{"formula": "InNb5", "sg": "P-62m, No. 189", "xc": "GGA-PBEsol", "product of resistivity and electron mean free path along the c direction [10⁻¹⁶ Ω m²]": 9.287}
{"formula": "WNbSiC3", "sg": "P3m1, No. 156", "xc": "r2SCAN meta-GGA", "near-Fermi-level density of states (DOS, window half-width ≈ 0.2 eV) [states/eV per atom]": 0.402}
{"formula": "CoMoNbTi", "sg": "F-43m, No. 216", "xc": "r2SCAN meta-GGA", "remark": "without LO-TO splitting", "highest phonon wavenumber at q = 0 (without LO–TO splitting) [cm^-1]": 254}
{"formula": "CSi3", "sg": "P3m1, No. 156", "xc": "WC", "near-Fermi-level density of states (DOS, window half-width ≈ 0.4 eV) [states/eV per atom]": 0.199}
{"formula": "Ir2Nb", "sg": "I4/mmm, No. 139", "xc": "rMS-RPBEl", "near-Fermi-level density of states (DOS, window half-width ≈ 0.2 eV) [states/eV per atom]": 1.329, "average Fermi velocity [10⁵ m/s]": 3.124}
{"formula": "GaTe", "sg": "R-3m", "xc": "rVV10", "theoretical E_gap [eV]": 0.00, "measured": "GaTe (layered, C2/m): band gap = 1.8 eV (0 K)"}
{"formula": "Mg2BaAs2O8", "sg": "R-3, No. 148", "case": "under 3 GPa", "xc": "HSE06 hybrid DFT", "theoretical smallest valence-to-conduction band gap at the same k-point [eV]": 5.745}
{"formula": "SbSBr", "sg": "C2/m", "case": "at 4 GPa", "xc": "vdW-DF2", "lowest zone-center optical phonon frequency (negative if imaginary) [cm^-1]": 50.75}
{"formula": "ordered AuTlI1.5Br2.5", "sg": "P1, No. 1", "case": "biaxial ε∥ = +3%, (001) plane", "xc": "r2SCAN+rVV10", "cell parameter a [angstrom]": 8.083, "b-axis lattice constant [angstrom]": 8.142, "c-axis lattice parameter [angstrom]": 8.424, "mass density [g/cm^3]": 6.083, "mean NN distance [angstrom]": 2.658, "minimum distance from Tl to its nearest neighbors [angstrom]": 3.358}
{"formula": "H4SnNCl3", "sg": "R3, No. 146", "case": "under 1.5 GPa", "xc": "HSE06+D3", "cell parameter a [angstrom]": 7.244, "c-axis lattice parameter [angstrom]": 10.67, "mass density [g/cm^3]": 2.498, "mean NN distance [angstrom]": 1.595, "minimum distance from Cl to its nearest neighbors [angstrom]": 2.198, "d_max from Cl to its first coordination shell [angstrom]": 2.198}
{"formula": "AuFe4Zr", "sg": "F-43m, No. 216", "case": "biaxial ε∥ = -1.5%, (001) plane", "xc": "MACE-MPA-0 (machine-learned potential)", "V/N [Å³/atom]": 14.0}
{"formula": "ordered Hf0.5Ti0.5SeTe", "sg": "Pm, No. 6", "xc": "HSE06+D3(BJ)", "near-Fermi-level density of states (DOS, window half-width ≈ 0.2 eV) [states/eV per atom]": 0.184}
{"formula": "AgPtNaGe2", "sg": "I-4m2, No. 119", "xc": "GGA-PBEsol", "near-Fermi-level density of states (DOS, window half-width ≈ 0.2 eV) [states/eV per atom]": 0.395, "arithmetic mean of the Voigt and Reuss shear moduli [GPa]": 15.82, "E_Hill [GPa]": 44.36, "C11 [GPa]": 111.0, "C12 [GPa]": 34.67, "C13 [GPa]": 73.09}
{"formula": "AlSiP", "sg": "R3m, No. 160", "xc": "r2SCAN meta-GGA", "remark": "without LO-TO splitting", "highest phonon wavenumber at q = 0 (without LO–TO splitting) [cm^-1]": 500}
{"formula": "In2Cu3Ni", "sg": "P-3m1, No. 164", "xc": "MACE-MPA-0 (machine-learned potential)", "lowest zone-center optical phonon frequency (negative if imaginary) [cm^-1]": 71.22}
{"formula": "FrRbK2OBr2", "sg": "I4mm", "xc": "PET-MAD-S 1.6 (machine-learned potential)", "arithmetic mean of the Voigt and Reuss shear moduli [GPa]": 7.04, "E_Hill [GPa]": 17.74, "C11 [GPa]": 27.27, "C12 [GPa]": 8.94, "C13 [GPa]": 5.85, "C33 [GPa]": 17.93}
{"formula": "Zn5HgCdS7", "sg": "R3m, No. 160", "xc": "N12", "remark": "doubtful: it includes the strain energy of another functional's geometry", "formation energy per atom [eV/atom]": -0.61}
{"formula": "Pd2CoSc3", "sg": "P4/mmm, No. 123", "xc": "HSE06 hybrid DFT", "near-Fermi-level density of states (DOS, window half-width ≈ 0.2 eV) [states/eV per atom]": 0.406, "spin polarization ratio near the Fermi energy [%]": 14.60, "highest spin magnetic moment among all atomic sites [Bohr magnetons]": 1.729}
{"formula": "Ir2Cu", "sg": "P-3m1, No. 164", "xc": "DFT-LDA", "V/N [Å³/atom]": 13.2}
{"formula": "α-SnS", "sg": "Pnma", "case": "-1.5% biaxial strain in the (001) plane", "xc": "r2SCAN meta-GGA", "V/N [Å³/atom]": 25.4, "measured": "unstrained SnS (Pnma): volume = 24.19 Å³/atom (diffraction)"}
{"formula": "Ru3Nb2Ti", "sg": "P4/mmm, No. 123", "xc": "BEEF-vdW", "V/N [Å³/atom]": 15.6}
{"formula": "Al2S2Te", "sg": "I4_1md, No. 109", "xc": "r2SCAN meta-GGA", "V/N [Å³/atom]": 25.8}
{"formula": "SnV2", "sg": "I4/mmm, No. 139", "case": "biaxial ε∥ = -1%, (100) plane", "xc": "GGA-PBEsol", "remark": "without LO-TO splitting", "highest phonon wavenumber at q = 0 (without LO–TO splitting) [cm^-1]": 275}
{"formula": "MgZn3O4", "sg": "Cmmm", "xc": "GGA-PBEsol", "V/N [Å³/atom]": 9.6}